Calculated properties

## monoclinic Mg3ZnO4 (space group #12), ordered C2/m structure with 46% unlike-atom pairs
DFT (PBE) results
volume per atom: 9.7 A^3/atom

## rhombohedral PdAu (space group #166), (0001) plane strained biaxially by +1.6%
DFT (PBEsol) results
strain component in the direction normal to (0001): -1.570 %

## BN (space group F-43m), -1% biaxial strain in the (001) plane
HSE06@PBE results
calculated Eg^dir: 10.55 eV
measured: BN (hexagonal (layered), P63/mmc): smallest direct gap = 6.42 eV (film, 300 K, photocurrent excitation spectroscopy)

## orthorhombic W2TiMoSe8 (space group #25), (010) biaxial strain, ε∥ = +2%, ε⊥ = 0
PBE+D3(BJ) results
D(E) averaged from about 0.4 eV below to about 0.4 eV above EF: 0.317 states/eV per atom
elastic strain energy: 10.04 meV/atom
average in-plane stress (tensile positive): 3.981 GPa

## LiScO2 (space group P63/mmc)
DFT (r2SCAN) results
lowest zone-centre optic mode frequency (negative when imaginary): -130.9 cm-1

## orthorhombic Ge2N2O (space group #44), [010] axis strained uniaxially by +1.5%
DFT (PBE) results
distance from Ge to its farthest first-shell neighbor: 1.868 Å
average strain perpendicular to the loading direction: -0.284 %

## LaLuF6 (space group P2/m)
DFT (PBEsol) results
remark: doubtful
volume per atom: 15.6 A^3/atom

## Cd4Se2STe (space group Pmm2), +1.5% uniaxial strain along [100]
Stillinger-Weber (force field) results
elastic strain energy: 1.382 meV/atom
tension-positive uniaxial stress: 1.056 GPa

## trigonal W2Mo2S7Se (space group #156), (0001) plane strained biaxially by -1.5%
GFN1-xTB (tight binding) results
volume per atom: 17.1 A^3/atom

## hexagonal MoSSe (space group #186)
PET-OMAD-S+D3(BJ) (machine-learned potential) results
volume per atom: 17.4 A^3/atom

## hexagonal Zr4AlSn (space group #187)
DFT (PBEsol) results
D(E) averaged from about 0.2 eV below to about 0.2 eV above EF: 0.809 states/eV per atom

## MoSeTe, sheet, +1.2% biaxial strain in its plane
DFT (PBE) results
electron effective mass m*: 0.55 m_e

## rhombohedral carborundum (space group #166)
GFN1-xTB (tight binding) results
elastic constant C33: 459.8 GPa
elastic constant C44: 102.5 GPa

## GeAsSe, ultrathin sheet, +3% equibiaxial in-plane strain
DFT (PBEsol) results
calculated Eg^dir: 1.631 eV

## monoclinic Ni4GeSi3 (space group #6)
DFT (PBEsol) results
a-axis lattice constant: 5.137 Å
cell parameter along the b axis: 3.395 Å
c lattice constant: 5.569 Å
density: 6.696 g/cm3
average nearest-neighbor distance ⟨dNN⟩: 2.278 Å
β (conventional cell): 90.06 °

## cubic CsO4Cl (space group F-43m), +1% uniaxial strain along [110]
DFT (PBE) results
density: 2.910 g/cm3
average nearest-neighbor distance ⟨dNN⟩: 1.790 Å
shortest Cl–X distance (X in the first shell): 1.466 Å
distance from Cl to its farthest first-shell neighbor: 1.467 Å
measured: unstrained CsO4Cl (H0_2, Pnma): density = 3.327 g/cm³

## trigonal GaAlAs2 (space group #156), ordered P3m1 structure with 17% unlike-atom pairs
DFT (PBEsol) results
calculated band gap Eg: 0.81 eV

## monoclinic zinc metavanadate (space group #5), under uniaxial strain of +1.5% in the [001] direction, other dimensions fixed
DFT (PBEsol) results
remark: doubtful
reciprocal of the direction-averaged inverse hole effective mass: 3.063 m_e

## tetragonal PbSn4SeTe4 (space group #139), (001) plane strained biaxially by +2%
DFT (PBEsol) results
strain component in the direction normal to (001): -0.187 %

## orthorhombic scandium monosilicate (space group #36)
DFT (PBEsol) results
volume per atom: 11.3 A^3/atom

## IrSi (space group P213), +0.5% uniaxial strain along [001]
CHGNet 0.3.0 (machine-learned potential) results
remark: without LO-TO splitting
highest phonon wavenumber at q = 0 (without LO–TO splitting): 224 cm-1

## trigonal Sn4Si4C5Ge3 (space group #156)
rev-vdW-DF2 results
a-axis lattice constant: 3.447 Å
c lattice constant: 26.91 Å
density: 5.189 g/cm3
average nearest-neighbor distance ⟨dNN⟩: 2.104 Å
shortest Sn–X distance (X in the first shell): 2.143 Å
distance from Sn to its farthest first-shell neighbor: 2.426 Å

## Si4Ge3Sn (space group Pm)
HSEsol results
calculated band gap Eg: 0.23 eV

## tetragonal YRu2Si2 (space group #139), at 4 GPa
DFT (PBEsol) results
volume per atom: 15.9 A^3/atom

## rhombohedral barium metatitanate
GW (G₀W₀@PBE) results
calculated Eg^dir: 4.653 eV
measured: BaTiO3 (P4mm): smallest direct gap = 3.05 eV (298 K, optical absorption)

## hexagonal tungsten mononitride (space group #186)
DFT (PBE) results
D(E) averaged from about 0.2 eV below to about 0.2 eV above EF: 0.671 states/eV per atom

## NbWNiSi6 (space group I4mm), on the lattice of NbWMoSi6
DFT (PBE) results
average nearest-neighbor distance ⟨dNN⟩: 2.561 Å
average Ni-site bond length (10 nearest neighbors): 2.579 Å

## orthorhombic KNaFe4As4 (space group #65), ↑↓↑↓ spin stacking of (001) planes
r²SCAN+rVV10 results
D(E) averaged from about 0.2 eV below to about 0.2 eV above EF: 0.534 states/eV per atom
electron spin polarization in an energy window around EF: -5.58 %
largest on-site spin moment: 2.768 Bohr magnetons

## trigonal lithium strontium hexafluoroaluminate (space group #163)
DFT (PBE) results
E_f: -3.59 eV/atom

## monoclinic Y2GaInN4 (space group #8)
PET-OMAD-S+D3(BJ) (machine-learned potential) results
E_f: -0.99 eV/atom

## rhombohedral In3GaSbP3 (space group #160), (0001) plane strained biaxially by -0.5%
DFT (r2SCAN) results
elastic strain energy: 0.549 meV/atom
average in-plane stress (tensile positive): -0.669 GPa

## tetragonal Fe3Co2Mn (space group #123), (001) plane strained biaxially by -1%
PET-OMat-S (machine-learned potential) results
elastic strain energy: 1.816 meV/atom
average in-plane stress (tensile positive): -2.591 GPa